Simulation summary

Pd2Cu13 (space group P-1)
functional: PET-OMat-S (machine-learned potential)
compression modulus: 146 GPa

FeGa4Al (space group I4/mcm), ε_[110] = +3%, uniaxial
functional: TASK
net magnetization: 0.27 μB per atom

La2AsN (space group P4/mmm), ε_[110] = +1.2%, uniaxial
functional: PBEsol+D3
strain energy Es: 1.730 meV per atom
uniaxial stress (+ tensile, − compressive): 1.964 GPa

ThSnTe3 (space group P21/m)
functional: DD-RSH-CAM
theoretical E_gap: 0.96 eV

La6SbBi5 (space group C2/m), ε_[100] = -0.75%, uniaxial
functional: DFT-r2SCAN
density of electronic states g(E) within roughly 0.4 eV on either side of the Fermi level: 0.121 states/eV per atom
strain energy Es: 0.439 meV per atom
uniaxial stress (+ tensile, − compressive): -0.487 GPa

Al5N4As (space group R-3m)
functional: DFT-HSE06
formation energy: -0.87 eV/atom

Ti2NbMoS8 (space group Pmm2)
functional: DFT-PBEsol
theoretical E_gap: 0.00 eV

Cu4CdHgSn2Te8 (space group Amm2), at 8 GPa
functional: SCAN0
theoretical E_gap: 1.29 eV

AlSeF (space group C2/m)
functional: RPA@r2SCAN
formation energy: -2.11 eV/atom

MnCo3Ga2 (space group P-3m1), uniaxial ε_[1-100] = +2.4%, ε⊥ = 0
functional: DFT-PBEsol
theoretical E_gap: 0.00 eV

MoPO4 (space group Cmcm), external pressure of 15 GPa
functional: DFT-HSE06
remark: not the ground state
net magnetization: 0.50 μB per atom

CrOCl, sheet, -1% uniaxial strain in its plane, at right angles to a shortest lattice vector
functional: PBEsol+U
electron affinity (EA): 5.06 eV

AlGa3S4I4 (space group Cm)
functional: DFT-r2SCAN
remark: doubtful
me*: 0.42 m_e

Hf2GaN (space group P63/mmc)
functional: PET-OMat-S (machine-learned potential)
Voigt–Reuss–Hill shear modulus: 94.43 GPa
Young's modulus (Voigt–Reuss–Hill average): 235.4 GPa
elastic tensor component C11: 272.4 GPa
elastic tensor component C12: 85.03 GPa
elastic tensor component C13: 107.5 GPa
elastic tensor component C33: 248.1 GPa

Zr2Ti4GeAs2 (space group Amm2), +3% (001) biaxial strain
functional: DFT-HSE06
theoretical E_gap: 0.00 eV

YLuMg2P2O2 (space group P2/m)
functional: TPSS
theoretical E_gap: 1.90 eV

CdNb2O6 (space group C2/m), -3.6% (001) biaxial strain
functional: DFT-r2SCAN
median photon energy of the optical transitions: 7.974 eV
strain energy Es: 26.00 meV per atom
⟨σ∥⟩ (tension positive): -8.305 GPa

Zr3Pt2NiGe3 (space group P3m1)
functional: r2SCAN-L
me*: 1.17 m_e

Li3PO4 (space group Pnma), +1% (010) biaxial strain
functional: DFT-r2SCAN
remark: without LO-TO splitting
highest optical phonon frequency at Γ: 1146 1/cm
experiment: unstrained Li3PO4 (Pnma): highest zone-centre phonon 1153 cm⁻¹ (powder, infrared absorption)

Hf3TaSn2 (space group P-3m1), cell parameters taken from Ti3TaSn2
functional: PET-OMAD-S (machine-learned potential)
compression modulus: 220 GPa

Li2TlAsI6 (space group R-3)
functional: MACE-MPA-0 (machine-learned potential)
remark: without LO-TO splitting
highest optical phonon frequency at Γ: 215 1/cm

PdTl2F5 (space group P4/mmm)
functional: SevenNet-l3i5 (machine-learned potential)
remark: without LO-TO splitting
highest optical phonon frequency at Γ: 466 1/cm

C22H18O2 (space group P-1), external pressure of 3 GPa
functional: HSE06+D3(BJ)
theoretical lowest direct bandgap: 2.971 eV

Al3Ga3N3P2As (space group P1)
functional: DFT-r2SCAN
volume per atom: 15.3 A^3/atom